- eta-Sn4Au in Ccce, -2.25% biaxial strain in the (001) plane: PET-OMAD-S (machine-learned potential) volume per atom 24 Å^3/atom [expt.: unstrained Sn4Au (Aea2): volume = 24.84 Å³/atom (diffraction)]
- ZrPtS2Se2, sheet, +3% uniaxial strain in its plane, at right angles to a shortest lattice vector: revPBE (remark: doubtful) E_vac − E_CBM 4.7 eV
- ordered TaWS2.5Se1.5 in Cm, +4.5% biaxial strain in the (100) plane, other dimensions held: RPBE density of electronic states g(E) within roughly 0.4 eV on either side of the Fermi level 0.390 states/eV per atom
- BN, sheet, -1.5% biaxial strain in its plane: HSE06@PBE E_vac − E_CBM 1.0 eV
- ordered Si0.5Sn0.5 in P3m1, -1% biaxial strain in the (11-20) plane: GFN1-xTB (tight binding) strain energy 1.503 meV atom⁻¹, average of the two in-plane principal stresses (tension taken as positive) -0.891 GPa
- SbB7N8 in Cm: PBE+D3(BJ) lattice parameter a 16.65 Å, lattice constant b 2.559 Å, c-axis length 8.739 Å, mass density 2.824 g cm⁻³, average nearest-neighbor distance 1.488 Å, ∠(a, c) of the conventional cell 102.1 deg
- simple cubic Bi: r2SCAN+D3(BJ) volume per atom 34 Å^3/atom [expt.: Bi (R-3m): volume = 34.99 Å³/atom (4 K, diffraction)]
- ordered Al0.5InGa0.5S3 in R3: MACE-MPA-0 (machine-learned potential) K0 71 GPa